According to GLLB-SC, a freestanding sheet of α-GeSe in No. 62 (3-layer slab) has a computed bandgap of 1.67 eV. As measured, GeSe (Pnma) has a band gap of 1.26 eV (nanostructure, 4 layers, diffuse reflectance).

At the PBEsol level, orthorhombic Co2Cu3 in No. 71 shows a ΔEf of 0.17 eV per atom.

At the LAK level, full-Heusler Co2FeSi shows a largest atomic spin magnetic moment of 3.134 μB. Experiment gives it an ordered moment of 2.6 μB (L2_1 full Heusler, for Fe, 300 K, XMCD at L2).

At the LDA level, a (11-20)-oriented wurtzite AlP surface (9.7-Å-thick slab) (remark: doubtful: it includes the strain energy of another functional's geometry) shows a γ_surf of 1.03 J m⁻².

According to PBE, the Sn_{Hf}^0 defect (site 3 of 3) in tetragonal ordered HfSn0.25Ge0.25Si0.5O4 in No. 115 (24-atom supercell) has a computed largest eigenvalue gap in the neighborhood of the Fermi level of 2.640 eV and a computed HOMO-LUMO gap of 2.640 eV.

According to PBE, rhombohedral ordered In0.5Al0.5ScO3 in No. 146 (remark: doubtful: it includes the strain energy of another functional's geometry) has a ΔEf of -2.84 eV per atom.

At the r2SCAN level, a neutral O vacancy (site 1 of 2) in PbSO3 in P21/m (40-atom cell) shows an average outward movement of the atoms coordinating the defect site of -0.153 Å and a largest displacement of a host atom of 0.173 Å.

At the PBEsol level, orthorhombic Ta2WMo2 in No. 69 shows a V/N of 16.2 A^3/atom.

At the SCAN level, the Bi_{Ti} defect in TiO2-II in No. 60 (sublattice concentration 1/8) (remark: doubtful: it includes the strain energy of another functional's geometry) shows an energy of substitution of 8.35 eV.

At the PBE level, rhombohedral TiSn3O8 in No. 148 shows a V/N of 11.1 A^3/atom.

According to LDA, a freestanding sheet of monoclinic VSnSe4 in No. 10 (1 ML) has a vacuum work function of 5.63 eV.

According to EAM (force field), a (11-20)-oriented rhombohedral CuAl3 surface in No. 166 (8.5-Å-thick slab) has a γ_surf of 1.17 J m⁻².

According to PBEsol, a (110) surface slab of GaN (thickness of about 8 Å, with substitution of the outermost Ga by In) has a vacuum work function of 4.65 eV.

At the HSE06 level, a neutral Pb vacancy in rock-salt PbTe in Fm-3m (32-atom cell) shows a M_tot per cell of 2 μB and a largest atomic spin magnetic moment of 0.084 μB.

At the PBE level, the Sr_{Cs} defect in tetragonal CsOs2O6 in No. 141 (sublattice concentration 1/4) shows a near-Fermi-level density of states (DOS, window half-width ≈ 0.4 eV) of 0.575 states/eV per atom.

At the PBEsol+D3 level, the B_{Si} defect in monoclinic ordered MgGe0.5Si0.5N2 in No. 4 (sublattice concentration 1/4) shows a M_tot per cell of 1 μB and a largest atomic spin magnetic moment of 0.208 μB.

At the LDA level, the (001) surface of FeB-type TiSi in Pnma (7.4 Å film) shows a vacuum work function of 4.30 eV.

According to PBEsol, the N_{B}^0 defect in a sheet of BN (32-atom supercell) has a computed largest eigenvalue gap in the neighborhood of the Fermi level of 3.173 eV and a computed HOMO-LUMO gap of 3.173 eV.

At the PBEsol level, a (010)-oriented orthorhombic AuIn2Sn2 surface in No. 42 (9.7-Å-thick slab) shows a vacuum work function of 4.16 eV.

At the PBE level, a (11-20)-oriented rhombohedral LiBiO3 surface in No. 167 (5.4-Å-thick slab) (remark: doubtful: it includes the strain energy of another functional's geometry) shows a γ_surf of 0.99 J m⁻².

According to MACE-MPA-0 (machine-learned potential), the V_{Mo}^0 defect in a sheet of MoS2 (molybdenum-rich, 36 atoms/cell) has a formation energy E_f of 5.10 eV.

At the PET-OMat-S (machine-learned potential) level, monoclinic Sn3S2 in No. 11 (remark: doubtful: it includes the strain energy of another functional's geometry) shows a ΔEf of -0.19 eV per atom.

According to MACE-MPA-0 (machine-learned potential), rhombohedral Ba2PCl in No. 166 has a ΔEf of -1.72 eV per atom.

According to PBEsol, La substituting for Zr in Mg2ZrO4 in Imma (1 in 4) (remark: doubtful: the moment doesn't fit the electron count, so bands are partly filled on this k-mesh) has a M_tot per cell of 0.853 μB and a largest atomic spin magnetic moment of 0.272 μB.

At the SevenNet-0 (machine-learned potential) level, fcc Cd shows a V/N of 22.7 A^3/atom. Measurements on Cd (P63/mmc) find a volume of 21.59 Å³/atom (diffraction).

At the LAK level, Sr2ScVO6 in I4/m (remark: doubtful) shows a hole conductivity effective mass (directional harmonic mean) of 1.765 mₑ.

According to r2SCAN, chalcopyrite ZnSnAs2 has an a of 5.864 Å, a c lattice constant of 11.77 Å, a D_calc of 5.481 g/cm^3, a mean NN distance of 2.505 Å and an average distance from As to its 4 nearest neighbors of 2.544 Å. As measured, it has a = 5.851, c = 11.704 Å (chalcopyrite, 298 K) and a density of 5.53 g/cm³ (298 K, pycnometry).

According to PBE, Ba2YTaO6 in Fm-3m has a V/N of 15.4 A^3/atom.

At the PET-OMat-S+D3(BJ) (machine-learned potential) level, a freestanding sheet of trigonal ordered In0.5Ga0.5Se in No. 156 (1 ML) shows a cleavage energy Ecl of 0.30 J m⁻².

At the r2SCAN level, a freestanding sheet of monoclinic Ta3VSe8 in No. 12 (1 ML) (remark: doubtful: it includes the strain energy of another functional's geometry) shows a ΔEf of -0.88 eV per atom.

According to PBE, the (11-20) surface of Si2CGe in R3m (7.1 Å film) has a γ_surf of 1.10 J m⁻².

According to LDA, the (010) facet of mohite (Cu2SnS3) (17.2-Å-thick slab) has an ionization potential (IP) of 5.09 eV. Experimentally, Cu2SnS3 (Cc) has an ionisation energy of 5.18 eV (powder, photoemission yield spectroscopy).